According to GGA-PBE, ordered Hf$_{0.2}$Zr$_{0.8}$O$_2$ [I4/m] has a bulk modulus of 238 GPa.

At the GGA-PBEsol level, MgSnN2 [R3m] shows a calculated band gap of 0.0 eV. In the lab, MgSnN2 (alloy, Fm-3m) shows a band gap of 2.3 eV.